DFT results

With PBEsol, we obtain for the (101) surface of CrRu5Si4 (space group P4/mmm) (8.5 Å film) (remark: not the ground state) a D(E) averaged from about 0.2 eV below to about 0.2 eV above E_F of 0.578 states/eV per atom and a largest local spin magnetic moment μ_spin of 1.335 μB.
Calculations on tetragonal CrCo5Al4 (space group P4/mmm, No. 123) with PBEsol yield a magnetic moment of 0.33 Bohr magnetons per atom.
With MS-B86bl, we obtain for cubic MgAg2In(110) (space group Fm-3m, No. 225) (thickness t = 4.7 Å) (remark: doubtful: it includes the strain energy of another functional's geometry) a surface energy of 0.69 J/m².
With SevenNet-0 (machine-learned potential), we obtain for tetragonal BaMn2C2 (space group I4/mmm, No. 139) a ΔH_f of -0.15 eV per atom.
With HSEsol, we obtain for tetragonal aluminum monoxycarbide(110) (space group I-42d, No. 122) (thickness t = 4.7 Å) a calculated band-gap energy of 1.29 eV.
Calculations on a Sb-for-S substitution (Sb_{S}) in orthorhombic Na5Co2S4Br (space group Imm2, No. 44) (on 1 of 12 sublattice sites) with LDA (remark: doubtful: the moment doesn't fit the electron count, so bands are partly filled on this k-mesh) yield a calculated E_LUMO − E_HOMO of 0.000 eV.
Calculations on orthorhombic V2Cr2GaSe8(110) (space group Imm2, No. 44) (thickness t = 15.1 Å) with r2SCAN yield a mean nearest-neighbour distance of 2.415 Å, a z_max − z_min of the slab's atomic positions of 13.35 Å and a smallest interatomic separation of 2.305 Å.
With EAM (force field), we obtain for CoNi5 (space group P4/mmm) a bulk modulus B of 158 GPa.
With PBEsol, we obtain for ScSeS (space group C2/m) a D(E) averaged from about 0.2 eV below to about 0.2 eV above E_F of 0.102 states/eV per atom, a modulus of rigidity (Hill average) of 28.87 GPa, an aggregate Young's modulus Y (VRH) of 73.42 GPa, a Voigt-Reuss-Hill Poisson ratio ν_VRH of 0.271, an aggregate compressional wave velocity V_P of 4.779 km s⁻¹ and an isotropic aggregate V_S of 2.677 km s⁻¹.
With PBEsol, we obtain for the (10-10) surface of C14 TiCr2 (space group P63/mmc) (4.2 Å film) a vacuum work function of 4.04 eV.
Calculations on orthorhombic BaSrSi3 (space group Amm2, No. 38) with LAK (remark: doubtful: it includes the strain energy of another functional's geometry) yield a ΔH_f of -0.33 eV per atom.
With TASK, we obtain for the neutral I vacancy (V_{I}) in rhombohedral Ra2AsI (space group R-3m, No. 166) (supercell size: 28 atoms) a cell spin magnetic moment of 1.007 μB and a largest local spin magnetic moment μ_spin of 0.012 μB.
With r2SCAN, we obtain for a neutral Cu-on-S antisite in CaCu3S3 (space group R-3) (28-atom cell) a mean outward displacement of first-shell atoms from the defect site of 0.089 Å and a maximum atomic displacement in the host lattice of 0.309 Å.
With SOGGA, we obtain for a Hf-for-Sc substitution (Hf_{Sc}) in tetragonal ScNi2Ag (space group P4/mmm, No. 123) (on 1 of 8 sublattice sites) (remark: doubtful: it includes the strain energy of another functional's geometry) a substitutional energy of 0.40 eV.
With r²SCAN+D3(BJ), we obtain for triclinic TaSn2S4Se2 (space group P1, No. 1) an a of 3.599 Å, a unit-cell parameter b of 5.994 Å and a c-axis lattice parameter of 9.979 Å.
With HSE06, we obtain for monoclinic KAuS3(001) (space group C2/c, No. 15) (thickness t = 6.9 Å) an electron affinity of 2.53 eV.
In experiments on Al0.5In0.5N (alloy, wurtzite, P63mc), the optical gap is 2.56 eV (film, sputtered on sapphire, degenerate n-type 10^20-10^21 cm-3, Burstein-Moss shifted). With evGW0@r²SCAN, we obtain for orthorhombic InAlN2 (space group Pmm2, No. 25) a calculated largest gap near E_F of 1.361 eV and a calculated E_LUMO − E_HOMO of 1.361 eV.
With r2SCAN, we obtain for orthorhombic Ca2MgSe3 (space group Immm, No. 71) an a of 4.075 Å, a unit-cell parameter b of 5.841 Å and a c-axis lattice parameter of 12.25 Å.
Calculations on a Li-for-Na substitution (Li_{Na}) (site 4 of 4) in monoclinic Na4MgGe2Se6 (space group C2, No. 5) (on 1 of 8 sublattice sites) with MACE-MPA-0+D3(BJ) (machine-learned potential) yield a substitutional energy of 0.07 eV.
With AM05, we obtain for a Ca-for-Sr substitution (Ca_{Sr}) (site 2 of 2) in tetragonal Sr5Cu2O8 (space group I4/mmm, No. 139) (on 1 of 15 sublattice sites) (remark: doubtful: it includes the strain energy of another functional's geometry) a substitutional energy of -0.15 eV.
Calculations on a neutral In vacancy (site 4 of 5) in In5Al3Sb8 (space group Cm) (48-atom cell, from the pure elements) with r²SCAN+rVV10 (remark: doubtful: it includes the strain energy of another functional's geometry) yield an energy of formation of 2.58 eV.
Calculations on Ti2NbCo (space group Cmmm) with AM05 yield a D(E) averaged from about 0.4 eV below to about 0.4 eV above E_F of 1.033 states/eV per atom.
Experimentally, Sc2Si2O7 (C2/m) has a volume of 11.47 Å³/atom (diffraction). With r2SCAN, we obtain for pyrochlore Sc2Si2O7 (space group Fd-3m) a volume of 9.1 Å3/atom.
Calculations on SrAuAs (space group P-6m2) with optPBE-vdW yield a calculated band-gap energy of 0.00 eV.
Calculations on neutral O in an interstitial position (O_{i}) in hexagonal ScPt2Sn (space group P63/mmc, No. 194) (supercell size: 32 atoms, reference: pure elements) with HSE06 (remark: doubtful: it includes the strain energy of another functional's geometry) yield an energy of formation of -1.40 eV.
Calculations on orthorhombic NbNi2(110) (space group Cmcm, No. 63) (thickness t = 7.7 Å) with PBEsol yield a surface energy of 2.49 J/m².
Calculations on a neutral Cu interstitial (Cu_{i}) in rhombohedral Ag2CuAl2 (space group R-3m, No. 166) (supercell size: 35 atoms, reference: pure elements) with SOGGA (remark: doubtful: it includes the strain energy of another functional's geometry) yield an energy of formation of 0.37 eV.
Calculations on a Bi-for-Se substitution (Bi_{Se}) (site 3 of 6) in monoclinic NbWMoSe6 (space group Cm, No. 8) (on 1 of 18 sublattice sites) with r²SCAN+SOC (remark: doubtful: it includes the strain energy of another functional's geometry) yield a substitutional energy of 2.15 eV.
Calculations on trigonal Cd2ZnS2Te (space group P3m1, No. 156) with PBEsol yield a calculated E_LUMO − E_HOMO of 0.000 eV.
With HSE06, we obtain for the neutral Ti vacancy (Vac_{Ti}) (6-fold site) in rhombohedral Ti3VTe6 (space group R-3, No. 148) (supercell size: 30 atoms) (remark: doubtful) a cell spin magnetic moment of 4.983 μB and a largest local spin magnetic moment μ_spin of 2.528 μB.
With PET-OMat-S (machine-learned potential), we obtain for orthorhombic Sc4BiTe2S (space group Pmmm, No. 47) a bulk modulus B of 66 GPa.
With PET-OMat-S (machine-learned potential), we obtain for tetragonal Co4AlSi3Ge4 (space group I-42m, No. 121) an isotropic aggregate V_S of 2.749 km s⁻¹ and a Θ_D (elastic) of 379.1 K.